Simulation summary

1. ordered Si₀.₅Ge₀.₅ (P2₁): HSE06@PBE theoretical band gap E_g 1.37 eV; vs experiment: Si0.5Ge0.5 (alloy, amorphous): optical gap = 1.43 eV (film, hydrogenated a-Si,Ge:H, about 50 at.% Ge, magnetron sputtered, Tauc plot)
2. CuAl₇ (P2/m), neutral Cu-on-Al antisite (Cu_Al) (site 5 of 5), Cu-rich environment, 32 atoms per supercell: DFT-PBEsol E_f -0.25 eV
3. InGa₂PAs₂ (Imm2), (100)-oriented surface, 6.1 Å thick: DFT-PBEsol E_vac − E_CBM 4.80 eV
4. Cd5S3Se2 (Cm), (010) surface, 8.5 Å film: Stillinger-Weber (force field) E_surf 0.85 J m⁻²
5. Ge₃Si₁₁ (R3m), neutral vacant Ge site (Va_Ge) (next to 4 Ge), cell size N_atoms = 42: DFT-PBEsol average outward movement of the atoms coordinating the defect site -0.406 Å, largest atomic shift in the host crystal 0.485 Å
6. CsCl-type TaW, (110)-oriented surface, 11.5 Å thick: DFT-r2SCAN WF 4.84 eV
7. HfSnS₄ (P2₁), (100)-oriented surface, 12.4 Å thick: PET-OMAD-S (machine-learned potential) E_surf 0.48 J m⁻²
8. Na3LiH8O4Cl4 (C2/m): DFT (LDA) (remark: doubtful: it includes the strain energy of another functional's geometry) LiH₂OCl–NaH₂OCl mixing energy (Cmcm endmembers as reference) 2.436 meV per atom
9. WMoSTe3 (Cm), sheet, 3 layers: vdW-DF-cx (remark: doubtful) ionization energy 5.21 eV
10. rock-salt SnSb (Fm-3m), neutral H interstitial, 32-atom cell: DFT-PBEsol density of states within about 0.4 eV of the Fermi energy 0.452 states/eV per atom
11. Ni₃Sn₂Sb₂ (C2/m), (110)-oriented surface, 11.3 Å thick: DFT (LDA) E_surf 1.09 J m⁻²
12. auricupride (AuCu₃): revPBE E_f -0.03 eV per atom; vs experiment: formation enthalpy = -29 kJ/mol (320 K)
13. ordered Cd₀.₈Zn₀.₂S₀.₆Se₀.₄ (Cm), As on the S site (As_S) (site 1 of 3), 1-in-9 replacement: DFT-r2SCAN energy of substitution 2.48 eV
14. Bi4Te2Se (R-3m), (11-20) surface, 6.6 Å film: SevenNet-0 (machine-learned potential) E_surf 0.23 J m⁻²
15. Hf3ZrSe6S2, sheet: GLLB-SC theoretical band gap E_g 1.49 eV
16. rutile-type vanadium difluoride, (001)-oriented surface, 6.6 Å thick: LDA+U magnetization M 1.00 Bohr magnetons per atom